First-principles data

Compound & Symmetry & Method & Result & measured \\
\hline
B2 YZn & Pm$\bar{3}$m & DFT (PBEsol) & longitudinal speed of sound in a polycrystal 4.396 km/s; transverse speed of sound in a polycrystal 2.445 km/s; elastic Debye temperature 290.1 K & Debye temperature = 307 K (from the elastic constants, on a single crystal) \\
AgCuAl & F$\bar{4}$3m & r2SCAN meta-GGA & elastic Debye temperature 156.0 K & - \\